tetragonal GaInPSb (space group I4̄m2) was studied in PBEsol (remark: doubtful: it includes the strain energy of another functional's geometry), where its E − E(Pmm2 ordering) equals 6.412 meV per atom.
2H-silver (ε_biax = +1.5% in the (112̄0) plane) was studied in SCC-DFTB (tight binding), where its average volume per atom equals 19.4 Å3/atom. In the lab, unstrained Ag (P63/mmc) shows a volume of 17.81 Å³/atom (diffraction).